Computed values

compound, symmetry, system, method, remark, result, experiment
InSeO3F, "P21/m, No. 11", "arsenic-for-oxygen substitution (2-fold site), site fraction 1/12", r2SCAN, -, net spin moment of the cell 1 μB; largest spin moment on one atom 0.433 μB, -
Y3Au2Al, "P4/mmm, No. 123", "neutral interstitial boron atom, 24-atom cell, chemical potentials of the pure elements", PET-OMAD-S (machine-learned potential), -, formation energy 0.89 eV, -
NbMnFeAl, "F-43m, No. 216", "(110) surface, 8.3 Å thick layer", TASK, doubtful, work function 4.25 eV, -
L12 AgCu3, -, "neutral silver vacancy, 32-site supercell, μ_Ag at the Ag-rich limit", r²SCAN+rVV10, doubtful: it includes the strain energy of another functional's geometry, formation energy 1.34 eV, -
MgInBi, "Pnma, No. 62", "(010) surface, 10.0 Å thick layer", HSE06, -, computed band gap 0.00 eV, -
kesterite CZTS, -, "chromium-for-zinc substitution, site fraction 1/4", HSE06, -, computed widest gap near the Fermi level 0.254 eV; computed gap between filled and empty levels 0.000 eV; net spin moment of the cell 3.999 μB; largest spin moment on one atom 3.731 μB, -
In2SeS, "P-3m1, No. 164", "neutral indium vacancy (next to 1 In and 3 Se), 32 atoms per supercell", rev-vdW-DF2, doubtful: the cell isn't fully relaxed, net spin moment of the cell 0.888 μB; largest spin moment on one atom 0.159 μB, -
TlHSnF6, "P1, No. 1", "neutral fluorine vacancy (site 6 of 6), 36-atom cell, chemical potentials of the pure elements", HSE06, doubtful: it includes the strain energy of another functional's geometry, formation energy 4.15 eV, -
IrCo2NiGa4, "R-3m, No. 166", "(10-10) surface, 3.6 Å thick layer", HSEsol, -, computed band gap 0.00 eV, -
Ag4SnSe5, "I4/m, No. 87", -, HSE06, -, density of states within about 0.4 eV of the Fermi level 0.341 states/eV per atom, -
orthorhombic barium vanadium sulfide, -, -, CHGNet 0.3.0 (machine-learned potential), -, volume 22.3 Å³/atom, volume 21.73 Å³/atom (diffraction)
Nb3S4, P63/m, "O substituting for S (6-fold site), 1 in 16", rSCAN, doubtful: it includes the strain energy of another functional's geometry, substitution energy -0.62 eV, -
Pd2AuGa2, P4/mbm, "(100) surface, 10.7 Å film", r2SCAN, -, mean distance to the nearest neighbour 2.545 Å; distance between the film's outermost nuclei 8.805 Å; shortest distance between two atoms 2.520 Å, -
AlSiO3, P-31m, "(10-10) surface, 12.3 Å film", HISS, -, electron affinity 1.46 eV, -
Zr2Nb2C3, "R-3m, No. 166", "neutral zirconium vacancy, 28-atom cell, chemical potentials of the pure elements", MACE-MPA-0 (machine-learned potential), -, formation energy 3.78 eV, -
V2MoB4, "Immm, No. 71", "gallium-for-boron substitution (9-fold site), site fraction 1/20", LDA, doubtful: it includes the strain energy of another functional's geometry, substitution energy 3.24 eV, -
In2GaAlN4, "P-42m, No. 111", "neutral aluminum on the indium site, 32 atoms per supercell", PBEsol, -, computed widest gap near the Fermi level 0.870 eV; computed gap between filled and empty levels 0.870 eV, -
CuBiSeTe, R-3m, "sheet, 2 layers", HSE06+D3, -, cleavage energy 0.22 J/m2, -
Mn2Fe4CoNiPd4, "Pmm2, No. 25", -, PBEsol, -, magnetic moment 1.84 μB/atom, -
Ag2HgGeS3Te, "Cm, No. 8", "(010) surface, 12.0 Å thick layer", r²SCAN+D3(BJ), -, surface energy 0.43 J/m2, -
LiH2N, -, "neutral lithium vacancy in a sheet, 48-atom cell, chemical potentials of the pure elements", r2SCAN, -, formation energy 3.36 eV, -
Ba3SSe2, P-3m1, "neutral Se vacancy, 24-atom cell", PBEsol, "doubtful: the moment doesn't fit the electron count, so bands are partly filled on this k-mesh", computed widest gap near the Fermi level 1.327 eV; computed gap between filled and empty levels 0.000 eV, -
CrIr5, "P-62m, No. 189", -, PBEsol, -, formation energy -0.11 eV/atom, -
Pt4Pd5In4, "P-1, No. 2", -, AM05, -, density of states within about 0.4 eV of the Fermi level 0.443 states/eV per atom, -